DFT results

| compound | symmetry | system | theory | result | experimental value |
|---|---|---|---|---|---|
| Y2Ni2Sn | Immm, orthorhombic | - | r2SCAN | crystallographic density Dx 6.930 g/cm3; mean distance to the closest neighbouring atom 2.662 Å; lattice parameter a 4.268 Å; cell length b 5.609 Å; c 8.284 Å; ⟨dNN⟩ (Sn site, 4-fold coordination) 2.679 Å | - |
| h-BN | P63/mmc | -3.6% uniaxial strain along [1-100] | GFN1-xTB (tight binding) | computed direct band gap 3.472 eV | BN (hexagonal (layered), P63/mmc): smallest direct gap 6.42 eV (film, 300 K, photocurrent excitation spectroscopy) |